DFT results

PBEsol run on Zr3PtPd2Al3 [P-62m] (remark: without LO-TO splitting) finished: highest zone-center phonon frequency = 333 cm⁻¹
HSE06 run on SnGe8Si3 [Pmm2] finished: computed widest gap near the Fermi level = 0.711 eV, computed gap between filled and empty levels = 0.711 eV
HSE06 run on NiAs-type titanium monoselenide, Sb-for-Ti substitution, substitution level 1/18 finished: density of states within about 0.4 eV of the Fermi level = 0.442 states/eV per atom
PBEsol run on Y2PSe [Cmcm] finished: density of states within about 0.4 eV of the Fermi level = 0.366 states/eV per atom
r2SCAN run on NbMoCr2N2 [P4mm], neutral Nb on the Cr site (site 2 of 2), supercell of 24 atoms finished: mean outward shift of the defect site's first shell of neighbours = 0.076 Å, largest shift of a host atom = 0.076 Å
WC run on CaPtF6 (calcium hexafluoroplatinate) [R-3], Mg-for-Ca substitution, substitution level 1/4 finished: substitution energy = 1.82 eV
PBEsol run on Zr2NbIn [P4/mmm] finished: density of states within about 0.2 eV of the Fermi level = 0.985 states/eV per atom, mean Fermi velocity = 3.501 10⁵ m/s, shear modulus (Hill average) = 45.70 GPa, Young's modulus (Hill average) = 121.1 GPa, elastic constant C11 = 165.8 GPa, elastic constant C12 = 100.8 GPa
PBEsol run on AgInSe2 (silver indium selenide) [P3m1], (11-20) surface plane, 4.3 Å thin film finished: surface energy = 0.20 J/m²
r2SCAN run on Nb3Ge (niobium-germanium) [Cmcm] finished: formation energy = -0.30 eV per atom
HISS+SOC run on NbWMo [C2/m] finished: density of states within about 0.2 eV of the Fermi level = 0.362 states/eV per atom
HSE06 run on Ag4TeS5 [I4/m] (remark: doubtful: it includes the strain energy of another functional's geometry) finished: formation energy = 0.08 eV per atom
r2SCAN+rVV10 run on La3Fe5O12 [Ia-3d], Ca-for-La substitution, substitution level 1/12 finished: computed widest gap near the Fermi level = 0.848 eV, computed gap between filled and empty levels = 0.000 eV
HSE06 run on HgZn4Se2Te3(11-20) surface [R3m], 8.5 Å thin film finished: computed smallest direct gap = 2.199 eV
r2SCAN+D3(BJ)-ATM run on Na2LaSbTeS3 [Pm] finished: volume = 25.9 Å³ per atom
PBEsol run on beta-cobalt pyroarsenate(110) surface [C2/m], 14.9 Å thin film finished: net magnetic moment = 0.55 μB per atom
r2SCAN+rVV10 run on TaRhCu3Ni [R3m] finished: formation energy = -0.18 eV per atom
LDA run on MgCu2In(11-20) surface [P63/mmc], 10.9 Å thin film finished: work function = 4.69 eV
PBEsol run on Ti3AuAl2(100) surface [Cmmm], 7.8 Å thin film finished: work function = 4.11 eV
PET-OMat-S (machine-learned potential) run on Ba2CaWO6 [C2/m] finished: volume = 15.5 Å³ per atom [experimental value: Ba2CaWO6 (I4/m): volume 14.76 Å³/atom (diffraction)]
MS2 run on Cs2NbSeCl5 [I4mm] finished: hole mass (harmonic mean over directions) = 1.849 m_e
r2SCAN run on Y2Pt4NiGa3 [C222], Al-for-Pt substitution (site 2 of 3), substitution level 1/12 finished: density of states within about 0.4 eV of the Fermi level = 0.542 states/eV per atom
PET-MAD-S 1.6 (machine-learned potential) run on Be3ZnTe3S [R3m] finished: shear modulus (Hill average) = 39.12 GPa, Young's modulus (Hill average) = 96.45 GPa, energy of mixing from Be3ZnTe4 and Be3ZnS4 in the P-43m structure = 62.89 meV/atom, Poisson's ratio (Hill average) = 0.233, longitudinal speed of sound in a polycrystal = 4.819 km/s, transverse speed of sound in a polycrystal = 2.843 km/s
PBEsol+D3(BJ) run on Ca4MgIn3 [R-3m] finished: density of states within about 0.4 eV of the Fermi level = 0.527 states/eV per atom
LDA run on NiAu4Cu3 [Pmmm] finished: density of states within about 0.4 eV of the Fermi level = 0.500 states/eV per atom